Computed values

Crystal & Symmetry & Case & Method & Remark & Result & experimental value \\
\hline
orthorhombic NiPtCu₃ & Imm2, No. 44 & - & rMS-RPBEl & doubtful: it includes the strain energy of another functional's geometry & ΔEf -0.05 eV per atom & - \\
rhombohedral PtFe & R-3m, No. 166 & - & EAM (force field) & - & cell volume per atom 12.6 Å^3/atom & PtFe (P4/mmm): volume = 13.70 Å³/atom (diffraction) \\
monoclinic HfZr₂O & C2, No. 5 & at p = 3 GPa & PBEsol & - & cell volume per atom 16.8 Å^3/atom & - \\
cubic perovskite potassium manganese trichloride & - & at p = 2 GPa & r2SCAN & - & magnetization M 0.00 μB per atom & - \\
tetragonal bismuth oxytelluride (Bi₂O₂Te) & I4/mmm, No. 139 & [100], [001] shear strain component = +4.5% & r²SCAN-L & - & strain energy 2.950 meV per atom; shearing stress 1.100 GPa & - \\
tetragonal LaMo₂SiGeC & P4mm, No. 99 & - & vdW-DF2 & - & cell volume per atom 18.0 Å^3/atom & - \\
monoclinic POF & P2₁, No. 4 & under uniaxial strain of +3.6% in the [001] direction & HSE06+D3 & doubtful: the cell may not be fully relaxed & theoretical energy band gap 5.43 eV & - \\
triclinic Sn₂Te₃ & P1, No. 1 & biaxial ε∥ = +1%, (001) plane & r2SCAN & - & theoretical energy band gap 0.47 eV & - \\
VWZn & P3m1 & - & MACE-MPA-0 (machine-learned potential) & - & arithmetic mean of the Voigt and Reuss shear moduli 64.73 GPa; modulus of elasticity (Hill average) 173.7 GPa; C11 287.9 GPa; C12 122.6 GPa; C13 118.4 GPa; C33 354.0 GPa & - \\
C12H12N2Te2 & P-1 & - & r²SCAN+rVV10 & - & me* 1.21 m_0 & - \\
tetragonal Pt₅Zn & P4/mmm, No. 123 & - & AM05 & - & theoretical energy band gap 0.00 eV & - \\
orthorhombic dicalcium stannate (Ca₂SnO₄) & Pbam, No. 55 & - & PBEsol+D3(BJ) & doubtful & directionally averaged hole effective mass (harmonic mean) 1.584 m_0 & - \\
monoclinic C₂₆H₁₂Br₄FeO₂S₁₂ & C2/c, No. 15 & biaxial ε∥ = +2%, (001) plane & HSE06+D3(BJ) & - & theoretical energy band gap 0.00 eV & - \\
orthorhombic RuWO₄ & Cmmm, No. 65 & - & r2SCAN & - & density of states N(E) averaged over approximately EF ± 0.2 eV 0.406 states/eV per atom & - \\
CaO2 & I41/amd & - & HSE06 & doubtful: it includes the strain energy of another functional's geometry & relative energy E_rel (reference: I4/mmm structure) 839.7 meV per atom & - \\
tetragonal Fe₃Ni₄Si & I4/mmm, No. 139 & - & optB86b-vdW & - & density of states N(E) averaged over approximately EF ± 0.2 eV 0.829 states/eV per atom; spin polarization ratio near the Fermi energy -37.37 %; maximum spin magnetic moment on a single atom 2.454 μ_B & - \\